Compound; Space group; Case; observed; Functional; Remark; Mean atomic volume [Å³ per atom]
In3Al2BP6; P3m1; -; -; r²SCAN; -; 21.6
NbFeAs; P-62m; -; -; r²SCAN; "not the ground state; doubtful: it relaxed to a cell whose proportions differ from the given one's by over 8%"; 14.5
Mg6Zr3Sc5; Amm2; Amm2 order with 50% unlike pairs; -; r²SCAN; -; 23.4
BaCoO2; Cmme; -0.75% biaxial strain in the (010) plane; unstrained BaCoO2 (P3121): volume = 16.62 Å³/atom (diffraction); GGA-PBEsol; -; 14.0